First-principles data

Nb3Mo3Al2 (R32), +2% biaxial strain in the (0001) plane | PET-OMat-S (machine-learned potential) | volume 16.8 Å3/atom
Cu5NiSn2 (Pmm2), +2.4% uniaxial strain along [001] | DFT (PBEsol) | volume 13.7 Å3/atom
Cu3TeS3Cl (R3m) | DFT (PBE) | volume 20.6 Å3/atom; vs observed: volume = 20.34 Å³/atom (293 K, diffraction)
GaAl$_2$BN$_4$ (P3m1, No. 156) | DFT (PBE) | volume 9.8 Å3/atom
Tl (P6$_3$/mmc, No. 194), 3 GPa | DFT (PBE) | volume 28.5 Å3/atom; vs observed: Tl (P63/mmc) at ambient pressure: volume = 28.57 Å³/atom (297 K, diffraction)
LaTaO4 (P-4m2) | DFT (PBE) | volume 12.8 Å3/atom; vs observed: LaTaO4 (Cmc21): volume = 13.61 Å³/atom (diffraction)
PdNiSi$_4$ (palladium nickel silicide) (R$\bar{3}$m, No. 166) | MACE-MPA-0 (machine-learned potential) | volume 14.9 Å3/atom
La$_2$Y$_2$N$_3$F$_3$ (Pm, No. 6), uniaxial [001] strain of +0.8% | DFT (PBE) | volume 17.3 Å3/atom
ordered Si$_{0.625}$Ge$_{0.375}$ (P$\bar{4}$3m, No. 215) | r2SCAN meta-GGA | volume 21.1 Å3/atom
Au4CuAgSn6 (P3m1), +1% uniaxial strain along [0001] | PET-MAD-S 1.6 (machine-learned potential) | volume 22.4 Å3/atom
4H-SiC (P6$_3$mc, No. 186), uniaxial [1$\bar{1}$00] strain of +2.4% | PBE+D3 | volume 10.5 Å3/atom; vs observed: unstrained SiC (R3m): volume = 10.35 Å³/atom (diffraction)
TlInS$_2$-II | MACE-MPA-0 (machine-learned potential) | volume 24.8 Å3/atom; vs observed: volume = 23.39 Å³/atom (diffraction)
paraelectric LiTaO$_3$, uniaxial [0001] strain of +1% | DFT (PBEsol) | volume 10.6 Å3/atom; vs observed: unstrained LiTaO3 (R3c): volume = 10.57 Å³/atom (293 K, diffraction)
Ta$_3$VSe$_{10}$ (tantalum vanadium selenide) (Amm2, No. 38) | PET-OMAD-S (machine-learned potential) | volume 31.7 Å3/atom
PdPb$_2$ intermetallic (I4/mcm, No. 140) | WC | volume 23.5 Å3/atom; vs observed: volume = 22.95 Å³/atom (diffraction)
antifluorite Li$_2$Te (Fm$\bar{3}$m, No. 225), 1 GPa | PET-OMat-S (machine-learned potential) | volume 22.2 Å3/atom; vs observed: Li2Te (Fm-3m) at ambient pressure: volume = 22.93 Å³/atom (diffraction)